DFT results

Experimentally, LaNbO4 (C2/c) has a highest zone-centre phonon of 803 cm⁻¹ (at room temperature, by Raman spectroscopy, on a polycrystal). With PBEsol, we obtain for LaNbO4 (I41/a) (-3% uniaxial strain along [001]) (remark: without LO-TO splitting) a top optical phonon of 788 cm-1. Calculations on WNb2 (P-1, No. 2) (keeping the WMo2 lattice) with r2SCAN yield a lowest optical phonon at the zone centre (negative if imaginary) of 126.1 cm⁻¹. With TM, we obtain for LaScN2 (P3m1, No. 156) (remark: doubtful: it includes the strain energy of another functional's geometry) an energy of formation of -1.54 eV/atom. Calculations on MgLa2SiO6 (R-3, No. 148) with LAK yield a volume of 11.3 Å³/atom. With HSE06, we obtain for CsLi2Cl2I (P2_1/m, No. 11) a theoretical band gap of 5.81 eV. With MACE-MPA-0 (machine-learned potential), we obtain for Hf3Rh3Ni2B (P-62m, No. 189) a volume of 14.5 Å³/atom. Calculations on TiPtSi (P-62m, No. 189) with PBEsol (remark: without LO-TO splitting) yield a top optical phonon of 410 cm-1. Calculations on WAlO4 (Cmmm) (+1.2% biaxial strain in the (010) plane) with r2SCAN (remark: without LO-TO splitting) yield a top optical phonon of 863 cm-1. Calculations on Cs4TlI4Cl (I4, No. 79) (+1.6% [100] uniaxial strain) with HSE06 yield a lowest optical phonon at the zone centre (negative if imaginary) of 25.59 cm⁻¹. Calculations on Ga2Te5 (digallium pentatelluride) (I4/m, No. 87) ([001]–[110] shear strain: +1.2%) with r2SCAN (remark: without LO-TO splitting) yield a top optical phonon of 233 cm-1. Calculations on Cu2GeTe3 (Imm2) with mBEEF yield a density of states within about 0.2 eV of the Fermi level of 0.155 states/eV per atom. With r2SCAN, we obtain for CsKWO2F4 (Cm, No. 8) a longest distance from O to its first shell of neighbours of 1.804 Å.